{"formula": "NiAs-type titanium monosulfide", "case": "-3.6% [11̄00] uniaxial strain", "xc": "r2SCAN+rVV10", "atomic volume [Å^3/atom]": 15, "observed": "unstrained TiS (P63/mmc): volume 15.18 Å³/atom (diffraction)"}
{"formula": "tetragonal ordered Mg₀.₅Zn₀.₅O", "sg": "P4/mmm", "case": "-1% [110] uniaxial strain", "xc": "DFT-PBEsol", "atomic volume [Å^3/atom]": 10}
{"formula": "monoclinic ordered Hf₀.₅Ti₀.₅Te₂", "sg": "P2/m", "case": "under 1.5 GPa", "xc": "HSE06+D3(BJ)", "density of electronic states g(E) within roughly 0.2 eV on either side of the Fermi level [states/eV per atom]": 0.237}
{"formula": "PdInSn", "sg": "P42/mmc", "xc": "r2SCAN+D3(BJ)+SOC", "atomic volume [Å^3/atom]": 22}
{"formula": "monoclinic Mg₅HgO₆", "sg": "P2/m", "xc": "PET-OMat-S (machine-learned potential)", "G_VRH [GPa]": 71.34, "polycrystalline Young's modulus (Hill) [GPa]": 183.1, "Voigt-Reuss-Hill Poisson ratio ν_VRH": 0.283, "longitudinal sound velocity v_l (polycrystalline) [km/s]": 6.580, "v_t (polycrystal) [km/s]": 3.620, "elastic-constant Debye temperature T_D [K]": 546.4}
{"formula": "tetragonal AuNi₂Sn", "sg": "P4/mmm", "xc": "DFT-PBEsol", "atomic volume [Å^3/atom]": 14}
{"formula": "rhombohedral Ti₂ZnGa₃", "sg": "R3̄m", "xc": "DFT-r2SCAN", "out-of-plane (c-axis) ρλ product [10⁻¹⁶ Ω m²]": 22.79}
{"formula": "cubic Al₄SbBi₃", "sg": "P4̄3m", "xc": "AM05", "remark": "doubtful: the gap is so narrow that the bands may be crossed or inverted", "calculated direct gap E_g,dir [eV]": 0.071}
{"formula": "Cd2SeTe", "sg": "R3m", "case": "-1% uniaxial strain along [0001]", "xc": "CHGNet 0.3.0+D3(BJ) (machine-learned potential)", "atomic volume [Å^3/atom]": 31}
{"formula": "trigonal Sr₂CaO₃", "sg": "P3̄m1", "case": "-0.5% (0001) biaxial strain", "xc": "DFT-PBEsol", "remark": "without LO-TO splitting", "highest optical phonon frequency at Γ [cm⁻¹]": 472}
{"formula": "monoclinic calcium peroxide (CaO₂)", "sg": "C2/c", "case": "+1% [010] uniaxial strain", "xc": "DFT-PBEsol", "softest optical mode frequency at q = 0 (negative if unstable) [cm⁻¹]": 166.3, "mean high-frequency relative permittivity": 3.479, "isotropically averaged refractive index n(λ → ∞)": 1.865, "observed": "unstrained CaO2 (tetragonal, I4/mmm): refractive index 1.895 (at 589 nm)"}
{"formula": "trigonal PtAl₅", "sg": "P3̄m1", "xc": "DFT-PBEsol", "compression modulus [GPa]": 102}